When a neutral Se-on-S antisite (Se_S) in a sheet of WSSe (36-atom cell) is calculated with HSE06@PBE (remark: doubtful), the CBM depth below vacuum is 3.62 eV.
We ran DFT-r2SCAN on the (010) surface of monoclinic In2AlP2As (space group #8) (4.1 Å film) and found that its CBM depth below vacuum is 3.52 eV.
We ran HSEsol on the (11-20) surface of Al4PAs2Sb (space group R3m) (6.1 Å film) (remark: doubtful: the step to a band edge, which was taken from another method's bands, may not hold here) and found that its CBM depth below vacuum is 5.00 eV.
When a thin (11-20)-oriented layer of InGaN2 (about 8 Å thick (on the ordered crystal's own axes), with Y for the outermost In) is calculated with DFT-r2SCAN, the CBM depth below vacuum is 2.13 eV.
We ran DFT (LDA) on the (10-10) surface of hexagonal GaP (6.6 Å film) and found that its CBM depth below vacuum is 4.12 eV. Experiment gives GaP (cubic, F-43m) an electron affinity of 3.8 eV.
When the (11-20) surface of trigonal LaYO3 (space group #164) (3.8 Å film) is calculated with DFT (LDA), the CBM depth below vacuum is 1.78 eV.
We ran RPBE on the (100) surface of monoclinic Ga2O3 (11.9 Å film) and found that its CBM depth below vacuum is 4.53 eV. In experiments on the (100) surface of Ga2O3 (C2/m), the electron affinity is 4 eV (single crystal, (100) face, photoemission spectroscopy).
When a freestanding sheet of trigonal HfSSe (space group #156) (1 layer) is calculated with DFT-PBE, the CBM depth below vacuum is 5.07 eV.
We ran DFT-r2SCAN on the (11-20) surface of wurtzite InN (space group #186) (9.0 Å film) and found that its CBM depth below vacuum is 4.95 eV. Experiment gives InN (P63mc) an electron affinity of 5.8 eV (approximate).
When a freestanding sheet of rhombohedral HfZrN2I2 (space group #160) (1 layer) is calculated with r2SCAN+rVV10 (remark: doubtful), the CBM depth below vacuum is 4.24 eV.
We ran DFT-HSE06 on a thin (10-10)-oriented layer of ZnTe (about 11 Å thick, with Se for the outermost Te) and found that its CBM depth below vacuum is 3.41 eV.
When the (10-10) surface of wurtzite AlAs (space group #186) (6.9 Å film) is calculated with DFT-PBE, the CBM depth below vacuum is 3.77 eV. When AlAs (F-43m) is measured, the electron affinity is 3.5 eV (approximate value).